Simulation summary

ordered Ba0.5Ca0.5MnO3 (P4/mmm, No. 123) by DFT (PBE) (remark: not the ground state) -> largest on-site spin moment 2.437 μ_B
Cs3YV2O8 (P-3m1, No. 164) by r2SCAN meta-GGA -> largest on-site spin moment 0.000 μ_B
Co3O4 (Fd-3m), +2.4% biaxial strain in the (111) plane by DFT (PBEsol) -> largest on-site spin moment 2.206 μ_B, mean in-plane stress σ_∥ (positive = tensile) 8.201 GPa [measured: unstrained Co3O4 (normal spinel, Fd-3m): ordered moment = 3.02 μB (for Co)]
NaMnO2 (P-1, No. 2) by r²SCANh -> largest on-site spin moment 3.286 μ_B [measured: ordered moment = 2.92 μB (for Mn, neutron powder diffraction)]
NaV8O13 (P1) by r2SCAN meta-GGA -> largest on-site spin moment 1.810 μ_B
FeCoGeSi (P2_1, No. 4), +1.5% (001) biaxial strain by DFT (PBE) -> largest on-site spin moment 0.801 μ_B, strain energy 5.017 meV/atom, mean in-plane stress σ_∥ (positive = tensile) 4.449 GPa
RbK2GdS3 (P213) by PBE+U -> largest on-site spin moment 6.880 μ_B
Fe2V3NiO8 (Cm, No. 8) by r2SCAN meta-GGA -> largest on-site spin moment 3.910 μ_B
MnCoZn12 (Cmmm) by DFT (PBE) -> largest on-site spin moment 2.960 μ_B
Ba2CrGaO5 (Imma, No. 74) by PBE+U -> largest on-site spin moment 2.940 μ_B
ilmenite-type MnGeO3 (R-3, No. 148), external pressure of 5 GPa by DFT (PBEsol) -> largest on-site spin moment 4.361 μ_B [measured: MnGeO3 (R-3) at ambient pressure: ordered moment = 4.6 μB (for Mn, 4.2 K, time-of-flight neutron powder diffraction)]
FeSbO4 (F222, No. 22) by r2SCAN meta-GGA -> largest on-site spin moment 3.840 μ_B
CuAlSn2O6 (Pmm2, No. 25) by DFT (PBEsol) -> largest on-site spin moment 0.100 μ_B
MgCoCrO4 (Pnma, No. 62) by r2SCAN meta-GGA -> largest on-site spin moment 2.860 μ_B
NiZrF6 (Fm-3m) by r2SCAN meta-GGA -> largest on-site spin moment 1.798 μ_B
RbCd4VO7 (P6_3mc, No. 186) by PBE+U -> largest on-site spin moment 0.000 μ_B
Gd3Si2O8Cl (C2/c, No. 15) by PBE+U -> largest on-site spin moment 6.840 μ_B
MgCo3O4 (Amm2, No. 38) by DFT (PBEsol) (remark: not the ground state) -> largest on-site spin moment 2.496 μ_B
Sn3ReS8 (P-6m2, No. 187), lattice parameters set to Mo3ReS8 values by PBE+D3(BJ) (remark: doubtful) -> largest on-site spin moment 0.344 μ_B
CaCr2O4 spinel, ferromagnetically ordered by LDA+U -> largest on-site spin moment 2.915 μ_B [measured: CaCr2O4 (Pnma): ordered moment = 2.88 μB (for Cr, 1.5 K, neutron powder diffraction)]
KNaMn2O3 (P2_12_12_1, No. 19) by PBE+U -> largest on-site spin moment 4.510 μ_B
Cd4V2O7 (Cmce, No. 64) by PBE+U -> largest on-site spin moment 1.870 μ_B
KCr3O8 (C2/m, No. 12) by HSE06 hybrid DFT -> largest on-site spin moment 2.727 μ_B
Hf2VS6 (P-3m1, No. 164) by PBE+D3(BJ) -> largest on-site spin moment 1.136 μ_B